First-principles data

Task: estimate the r²SCAN result for antiperovskite Fe3RhN.
Answer: largest site-resolved magnetic moment 2.74 Bohr magnetons, saturation magnetization 1.98 T, absolute spin polarisation at the Fermi level 78 % and lowest energy among non-FM spin configurations, referenced to FM 116 meV per magnetic atom
Experiment gives it a saturation moment per atom of 1.66 μB (powder, saturation magnetisation).

Task: estimate the HSE result for Na3Y4AgSe6S2 (R-3m).
Answer: computed electronic band gap 2.67 eV

Q: What does r²SCAN give for BaCuSi (P213)?
A: The mass density is 5.25 g/cm3, the formation energy ΔE_cp relative to the most competing phases is 21 meV/atom, the cohesive energy is 3.89 eV/atom and the total DOS at the Fermi energy is 0.45 per eV per atom.

Task: estimate the HSEsol result for Y2ThSiON4 (I4/mcm).
Answer: total magnetic moment per atom 0.00 μB/atom

Task: estimate the r²SCAN result for TiMo2Al5Si (C2).
Answer: shear modulus 41 GPa and Young's modulus of elasticity 113 GPa

Q: What does r²SCAN give for the (211) facet of B2 HfOs?
A: The surface energy per unit area is 3.08 J m⁻².

Q: What does r²SCAN give for the (110) surface of Gd3ScO6 (Cmc21)?
A: The surface energy per unit area is 0.97 J m⁻².

Q: What does r²SCAN+rVV10 give for FeW4(N3)23NBr (P1)?
A: The mass density is 2.74 g/cm3, the formation energy ΔE_cp relative to the most competing phases is 657 meV/atom and the cohesive energy is 4.42 eV/atom.

Q: What does r²SCAN give for HfZr3Si5Se (Cmcm)?
A: The mass density is 6.36 g/cm3, the cohesive energy is 5.85 eV/atom and the total DOS at the Fermi energy is 0.279 per eV per atom.

Q: What does HSE give for SiC (Pbca)?
A: The computed electronic band gap is 3.22 eV.
As measured, SiC (phase not stated) has a band gap of 2.86 eV (single crystal, 300 K, optical absorption).

Task: estimate the HSE result for cubic Y2O3 (Ia-3).
Answer: computed electronic band gap 5.65 eV
Measurements on it find a band gap of 5.6 eV (approximate).

Task: estimate the r²SCAN result for Fe2CoB (Pnma).
Answer: V/N 9.7 Å^3/atom

Task: estimate the r²SCAN result for interstitial H in MgCr9Te10 (P-3m1).
Answer: binding energy (BE) of one additional H atom -0.93 eV, V(host + one H atom) − V(host) 6.4 Å3 and change in total magnetic moment of the cell on adding one H atom -1 Bohr magnetons

Q: What does r²SCAN give for In3TaTe4 (I-43m)?
A: The V/N is 35.8 Å^3/atom.

Q: What does r²SCAN+D4 give for Li4Cu(C6H4O3N)4(OH)·3H2O (P1)?
A: The formation enthalpy is -0.55 eV/atom.

Q: What does r²SCAN give for GaRhTeO6 (P42nm)?
A: The mass density is 6.87 g/cm3, the formation energy ΔE_cp relative to the most competing phases is -8 meV/atom and the cohesive energy is 4.41 eV/atom.

Q: What does G0W0 with spin-orbit coupling give for AuInO2F2 (P2/m)?
A: The computed electronic band gap is 3.35 eV.

Q: What does LDA give for the (110) surface of LaNiSi2 (Cmcm) (no spin)?
A: The surface energy per unit area is 1.57 J m⁻².

Task: estimate the r²SCAN result for YIrO5 (C2/c).
Answer: mass density 6.18 g/cm3, formation energy ΔE_cp relative to the most competing phases 135 meV/atom, cohesive energy 5.32 eV/atom and total DOS at the Fermi energy 0.43 per eV per atom

Task: estimate the r²SCAN+rVV10 result for CsTa9Te16 (P-3m1).
Answer: V/N 30.5 Å^3/atom

Task: estimate the HSE result for Sr7H12Br2 (P-6).
Answer: computed smallest valence-to-conduction band separation at the same k-point 4.94 eV and computed band-gap energy (incl. SOC) 4.75 eV

Q: What does r²SCAN+rVV10 give for ordered Mg0.75Hg0.25Se (Pm-3m)?
A: The V/N is 21.3 Å^3/atom.

Task: estimate the r²SCAN result for Li2Zr2O3 (R-3m).
Answer: V/N 10.2 Å^3/atom

Q: What does r²SCAN give for Mg5IrPt5Zn (Imm2)?
A: The V/N is 15.1 Å^3/atom.